{"compound": "AgRuO4 (010)", "space_group": "P-1", "system": "thickness t = 9.6 Å", "method": "r²SCAN+D3(BJ)-ATM", "density of states within about 0.2 eV of the Fermi energy [states/eV per atom]": 0.324}
{"compound": "ordered Ga0.8Al0.2Sb", "space_group": "I-4", "method": "HSE06", "remark": "doubtful: it includes the strain energy of another functional's geometry", "formation enthalpy [eV atom⁻¹]": -0.3}
{"compound": "chalcopyrite SnZnSb2", "system": "vanadium atom occupying a tin lattice site, doped with 10% vanadium", "method": "PBEsol", "remark": "doubtful: the moment doesn't fit the electron count, so bands are partly filled on this k-mesh", "total spin moment m_s of the cell [μB]": 1.75, "maximum site-projected spin moment [μB]": 1.830}
{"compound": "NiPtIr2La6", "space_group": "R3", "method": "r2SCAN", "a-axis length [angstrom]": 7.210, "unit-cell edge length c [angstrom]": 19.94}
{"compound": "zinc-blende GaP", "space_group": "F-43m", "system": "Bi substituting for P, 1 in 16", "method": "PBEsol", "ΔE_sub [eV]": 1.6}
{"compound": "HfTi2CN2", "space_group": "P-3m1", "method": "PET-OMAD-S (machine-learned potential)", "K_0 [GPa]": 249}
{"compound": "AlHf2C MAX phase (11-20)", "system": "thickness t = 8.1 Å", "method": "HSEsol", "workfunction [eV]": 3.2}
{"compound": "Ga8In2P5Sb5", "space_group": "Cm", "method": "r2SCAN", "a-axis length [angstrom]": 34.11, "lattice parameter b [angstrom]": 4.157, "unit-cell edge length c [angstrom]": 7.224}
{"compound": "Co5Rh2 (11-20)", "space_group": "R-3m", "system": "thickness t = 6.4 Å", "method": "r2SCAN", "magnetic moment per atom [μB/atom]": 1.6}
{"compound": "Pb2Ti4O9F2", "space_group": "C2/m", "observed": "a = 14.63, b = 3.83 Å (powder, synchrotron X-ray Rietveld refinement, on the paper's own axes)", "method": "r2SCAN", "a-axis length [angstrom]": 14.77, "lattice parameter b [angstrom]": 3.819, "unit-cell edge length c [angstrom]": 10.27}
{"compound": "ZnPtSr2 (010)", "space_group": "P21/m", "system": "thickness t = 4.4 Å", "method": "BEEF-vdW", "remark": "doubtful: it includes the strain energy of another functional's geometry", "specific surface energy [J/m^2]": 0.5}
{"compound": "Bi2Sn2KRb", "space_group": "P3m1", "system": "neutral bismuth monovacancy (site 1 of 2), periodic cell with 24 atoms", "method": "HSE06", "theoretical HOMO-LUMO energy gap ΔE_HL [eV]": 0.000, "maximum site-projected spin moment [μB]": 0.079}